DFT results

compound	space group	case	method	remark	highest-frequency Γ mode without LO–TO splitting [cm⁻¹]	measured
AlLiGe	I4<sub>1</sub>md	-	PET-OMat-S (machine-learned potential)	without LO-TO splitting	380	-
AgInTe2	I-42d	-	PET-OMAD-S (machine-learned potential)	without LO-TO splitting	166	highest zone-centre phonon 168 cm⁻¹ (far-infrared reflectivity)
moissanite-6H (SiC)	-	biaxially strained by +0.8% in the (11-20) plane	GGA-PBEsol	without LO-TO splitting	914	unstrained SiC (3-layer polytype, F-43m): highest zone-centre phonon 795 cm⁻¹ (Raman)
rock-salt ScAs	Fm-3m	at p = 15 GPa	r²SCAN	without LO-TO splitting	302	-
CuIr	P4/mmm	-	GGA-PBE	without LO-TO splitting	250	-
tetragonal KHF<sub>2</sub>	-	at p = 4 GPa	GGA-PBEsol	doubtful; without LO-TO splitting	1873	KHF2 (I4/mcm) at ambient pressure: highest zone-centre phonon 1450 cm⁻¹ (infrared absorption between 90 and 293 K)
wurtzite BN	-	at p = 4 GPa	GGA-PBEsol	without LO-TO splitting	1124	BN (hexagonal, P63/mmc) at ambient pressure: highest zone-centre phonon 1370 cm⁻¹ (Lorentz oscillator parameters from literature infrared data)
L12 Pt<sub>3</sub>Y	Pm-3m	biaxially strained by +2% in the (001) plane	r²SCAN	without LO-TO splitting	193	-
AgSn	I41/amd	-	DFT-LDA	without LO-TO splitting	143	-
ZnCdSeTe	R3m	-	GGA-PBEsol	without LO-TO splitting	184	-
fluorite-type CoSi<sub>2</sub>	Fm-3m	at p = 10 GPa	vdW-DF-cx	without LO-TO splitting	374	-
Cu3Au-type AuAg<sub>3</sub>	-	-	GGA-PBEsol	without LO-TO splitting	173	-